According to r²SCAN, δ-lanthanum metaborate (temperature: 300) has a lattice thermal conductivity along [001] at 300 K obtained by solving the BTE with r2SCAN force constants of 5.76 W m⁻¹ K⁻¹.
According to r2SCAN+rVV10, TlCs2P7 (Cc) has a compression modulus of 12 GPa.
According to r²SCAN, Ca7O6S (R-3) has a compression modulus of 101 GPa.
According to r²SCAN, the Ba3BO4F(112) surface (I4/mcm) (remark: may be polar) has a surface formation energy of 1.05 J m-2.
At the r²SCAN level, the Al2Cu2Li5(0001) surface (P-3m1) shows a vacuum work function of 2.70 eV.
According to r²SCAN, Pt3Mg3Ge4 (Im-3m) has an energy width of the hyperbolic regime of 0.00 eV, a chroma of 4, a lightness L* of 80, an a* (redness/greenness) of 0.00, a CIE 1976 colour parameter b* of -4 and a lowest principal plasma energy of 3.31 eV.
According to r²SCAN, Cu2Y16P8S7 (P-3m1) has a reflectance difference between polarizations at 633 nm of 1 points, a mean interband contribution to Im ε between 800 and 2500 nm of 7.1, a ⟨σ_abs⟩/V over the 700–1350 nm band for a small sphere in H₂O of 25.2 μm² per μm³ and a ⟨σ_abs⟩/V over the 400–700 nm band for a small sphere in H₂O of 13.3 μm² per μm³.
At the r²SCAN level, Lu2Si2O7 (P21/c) shows a magnetization M of 0.00 μB per atom.
According to r2SCAN+rVV10, AlZn2CuTe4 (I-42m) has a compression modulus of 55 GPa.
At the G0W0@r2SCAN level, In3CaN4 (P-43m) shows a G0W0/r2SCAN relative band narrowing at E_F of -3 %, a G0W0 occupied bandwidth (r2SCAN starting point) of 5.64 eV and a Fermi-level renormalisation factor Z from single-shot GW on r²SCAN of 0.53.
At the rev-vdW-DF2 level, SnNH3ICl (P-1) shows a theoretical density of 3.70 g/cc and an energy relative to competing phases of 10 meV atom⁻¹.
At the r²SCAN level, the (101) surface of SrMgBiH (P4/nmm) shows a surface formation energy of 0.55 J m-2.
According to r2SCAN+rVV10, AuS (gold monosulfide) (P21/c) has a calculated E_g of 0.83 eV.
According to HSE06, SF4 (Fdd2) has a calculated E_g of 6.56 eV.
According to r²SCAN, Ga3Ni3Sc14 (P42/nmc) has a theoretical density of 4.14 g/cc, an energy relative to competing phases of -10 meV atom⁻¹, a cohesion energy of 4.37 eV atom⁻¹ and a density of states at the Fermi level of 0.52 per eV per atom.
At the HSE06 level, MgSnF6 (magnesium hexafluorostannate) (R-3) shows a calculated min. direct gap of 7.80 eV.
According to r2SCAN+rVV10, the (0001) surface plane of Sn2S3 (ditin trisulfide) (R-3m) has a surface formation energy of 0.15 J m-2.
Measurements on YSb (Fm-3m) find a formation enthalpy of -249.3 kJ/mol, or -1.292 eV/atom (powder, high-temperature direct synthesis calorimetry). According to r2SCAN+rVV10, CsCl-type YSb (Pm-3m) has a formation enthalpy of -0.97 eV atom⁻¹.
At the vdW-DF3-opt2 level, Pd2Na4TeSe2S (Cm) shows a formation enthalpy of -0.78 eV atom⁻¹.
At the HSE06 level, BaSrTi2O6 (BST 50/50) (P4/mmm) shows an average volume per atom of 12.2 Å³/atom.
At the r²SCAN level, MnW2B2 (Immm) shows a formation enthalpy of -0.38 eV atom⁻¹.
At the r²SCAN level, Sn3As2Se (Immm) shows an average volume per atom of 24.7 Å³/atom.
In the lab, As2Te3 (C2/m) shows a density of 6 g/cm³ (300 K) and a cohesive energy of 2.64 eV per atom (heats of formation). According to r2SCAN+rVV10, α-As2Te3 (C2/m) has a theoretical density of 6.04 g/cc, an energy relative to competing phases of -7 meV atom⁻¹ and a cohesion energy of 2.73 eV atom⁻¹.
At the r²SCAN level, MnCaSiS4 (I-4) shows a calculated min. direct gap of 1.81 eV.